Simulation summary

At the HSE06 hybrid DFT level, Y6Ga2Se9S3 (P1) shows a ⟨dNN⟩ for Se of 2.487 Å.
According to MACE-MPA-0 (machine-learned potential), Nb_{Fe}⁰ in Co4 Fe1 Nb1 (F4̄3m) (24-atom supercell, referenced to the pure elements) has a formation enthalpy of -0.3 eV.
At the HSE06 hybrid DFT level, a (100)-oriented Ca2 Mg5 Y1 surface (I4/mmm) (t_film = 8.0 Å) (remark: doubtful: it includes the strain energy of another functional's geometry) shows an E_surf of 0.7 J/m².
At the r2SCAN+rVV10+SOC level, Ti1 W3 (R3̄m) shows a formation energy from the elements of 0.0 eV/atom.
According to HSE06 hybrid DFT, Hg2 In1 Rb1 Te4 (I222) has a calculated largest energy gap near the Fermi level of 2.023 eV and a calculated E_LUMO − E_HOMO of 2.023 eV.
In experiments on Ca2 Cd1 Sb2 (Pnma), the volume is 29.25 Å³/atom (120 K, diffraction). According to PET-MAD-S 1.6+D3(BJ) (machine-learned potential), Ca2 Cd1 Sb2 (Cmc2₁) has a mean atomic volume of 29 Å^3/atom.
At the HSE06 hybrid DFT level, Fe6 Ge1 Mn1 (P6̄m2) shows an electronic density of states near the Fermi level (within about 0.4 eV) of 0.390 states/eV per atom, a spin polarization near the Fermi level of -48.09 % and a largest single-site spin moment (m_max) of 4.005 μB.
According to HSEsol, a (100)-oriented Au2 Ba2 Sn1 surface (Immm) (t_film = 7.1 Å) has a calculated band gap of 0.0 eV.
At the DFT-LDA level, V substituting for Bi (3-fold site) in laitakarite (Bi4Se3) (R-3m) (1 in 16) (remark: doubtful: the moment doesn't fit the electron count, so bands are partly filled on this k-mesh) shows a net spin magnetisation per cell of 3.198 μB and a largest single-site spin moment (m_max) of 2.948 μB.
According to r2SCAN+SOC, the (110) surface of LaSc2In3 (P4/mmm) (10.2 Å film) has a work function Φ of 3.5 eV.
According to HSE06 hybrid DFT, a (100)-oriented Ga1 Ir1 Sc1 surface (Pnma) (t_film = 6.3 Å) has a calculated band gap of 0.0 eV.
According to DFT-LDA, Cd substituting for Mn in AlB2-type MnB2 (P6/mmm) (1 in 8) has an electronic density of states near the Fermi level (within about 0.4 eV) of 0.312 states/eV per atom, a spin polarization near the Fermi level of 11.83 %, a net spin magnetisation per cell of 3.73 μB and a largest single-site spin moment (m_max) of 3.038 μB.
At the MS-PBEl level, Cr_{V}⁰ (8-fold site) in Cr1 V4 W3 (P4/mmm) (32-atom supercell, referenced to the pure elements) (remark: doubtful: it includes the strain energy of another functional's geometry) shows a formation enthalpy of 0.2 eV.
At the r2SCAN meta-GGA level, a neutral O vacancy (site 1 of 4) in LuScTa2O8 (C2) (24-atom cell) shows a largest displacement of a host atom of 0.143 Å.
At the rev-vdW-DF2 level, V_{Be}⁰ (12-fold site) in Be17 Ta2 (R3̄m) (Ta-rich limit, 38-atom supercell) (remark: doubtful: it includes the strain energy of another functional's geometry) shows a formation enthalpy of 1.5 eV.
At the HSE12s level, Sc3HfAl8 (P3m1) shows an electronic density of states near the Fermi level (within about 0.4 eV) of 0.404 states/eV per atom.
According to r2SCAN meta-GGA, V_{Mo}⁰ (site 7 of 8) in Mo8 Ta3 W1 (P1) (24-atom supercell, referenced to the pure elements) has a formation enthalpy of 4.0 eV.
According to r2SCAN+rVV10, Srᵢ⁰ in Ca2 Se4 Sr1 Y1 (P2/m) (supercell of 32 atoms) has an electronic density of states near the Fermi level (within about 0.4 eV) of 0.315 states/eV per atom.
According to r2SCAN+D3(BJ), Br substituting for S (site 3 of 3) in InGa7Se5S3 (P1) (1 in 6) has a unit-cell edge length a of 3.724 Å, a lattice constant b of 6.465 Å, a unit-cell edge length c of 16.54 Å, a ⟨d⟩ from the doped site to its 3 NNs of 2.862 Å and a relative variation of the volume per atom of 1.030 %.
According to r2SCAN meta-GGA, Ge_{B}⁰ in B1 Ba2 Ge2 Ir2 (C2/m) (supercell of 28 atoms) has an average outward displacement of the defect's nearest neighbors of 0.307 Å and a largest displacement of a host atom of 0.310 Å.
At the DFT-LDA level, a (100)-oriented Ca2 Cu2 Ga1 surface (Immm) (t_film = 6.3 Å) shows an E_surf of 1.3 J/m².
According to PET-OMat-S (machine-learned potential), B1 Ga3 N2 P2 (P3m1) has a mean atomic volume of 14 Å^3/atom.
According to HSE06 hybrid DFT, a neutral Ge vacancy (site 3 of 3) in Sn2Ge3SSe4 (Cm) (30-atom cell) has a calculated E_LUMO − E_HOMO of 0.000 eV.
At the r2SCAN meta-GGA level, Sn substituting for Zn in Ca2Mg3Zn (R-3m) (1 in 4) shows a unit-cell edge length a of 6.051 Å, a unit-cell edge length c of 14.84 Å, a ⟨d⟩ from the doped site to its 6 NNs of 3.111 Å and a relative variation of the volume per atom of 0.985 %.